Simulation summary

compound & space group & case & theory & result & expt. \\
\hline
TaO$_5$As & C2 & - & r2SCAN, of the electrons alone, at long wavelengths & birefringence Δn 0.091; refr. index 2.035 & - \\
M-yttrium orthotantalate & C2/c & - & r²SCAN & ΔE$_f$ -3.56 eV atom⁻¹ & formation enthalpy -2067 kJ/mol (powder, 298 K, oxide melt solution calorimetry) \\
ZnAl & P63/mmc & - & r²SCAN & modulus of rigidity (G) 29 GPa; Young's modulus 78 GPa & - \\
Nb3Ge2 & P4/mbm & - & r²SCAN & ΔE$_f$ -0.49 eV atom⁻¹ & - \\
BeB2O4 & I-4 & - & DD-r2SCANH & DD-r2SCANH minimum direct gap minus fundamental gap 0.21 eV & - \\
Ga$_2$La$_2$PbSrO$_8$ & P2$_1$ & (001) facet & r²SCAN & surface formation energy 1.02 J/m² & - \\
germanium(II) bromide (GeBr$_2$) & Cmcm & - & HSE06 & theoretical smallest direct gap 1.86 eV; theoretical E$_g$ (with SOC) 1.83 eV & - \\
ZnBa$_2$S$_3$ & Pnma & - & r²SCAN & energy of the next band above the CBM at the same k-point, relative to the CBM 0.35 eV; minimum splitting between the top two valence bands near the VBM 0.00 eV; effective hole mass m$_h$* along the direction of smallest mass 1.03 mₑ; highest hole effective mass in any crystal direction 3.41 mₑ; absolute VBM offset between spin channels 0.00 eV; splitting between the top two valence bands at the VBM 0.04 eV & - \\
Be$_5$Cu$_5$Pd$_2$ & P-3m1 & - & r²SCAN & density ρ 7.56 g cm⁻³; E$_{compound}$ − E$_{competing}$ phases 46 meV per atom; cohesive energy 4.09 eV atom⁻¹; density of states at the Fermi level 0.30 per eV per atom & - \\
Rh$_2$H & R-3m & - & r²SCAN & ΔE$_f$ 0.06 eV atom⁻¹ & - \\
ScHfB4 & P6/mmm & (0001) surface & r²SCAN & surface formation energy 3.50 J/m² & - \\
AuIrBa$_6$ & R3 & - & linear response in r2SCAN & electron-phonon coupling constant λ (r2SCAN) 0.12 & - \\